CaRhSn₂ intermetallic [Cmcm]
functional: r2SCAN+rVV10
mean atomic volume: 21.9 Å^3/atom

copper magnesium oxide CuMg₂₆O₂₇ [I4/mmm]
functional: r2SCAN
mean atomic volume: 9.2 Å^3/atom

wurtzite GaN [P63mc]
functional: r2SCAN
mean atomic volume: 11.4 Å^3/atom
experiment: volume = 11.52 Å³/atom (diffraction)

Ga₂₇As₂₆N [F-43m]
functional: r2SCAN
mean atomic volume: 22.2 Å^3/atom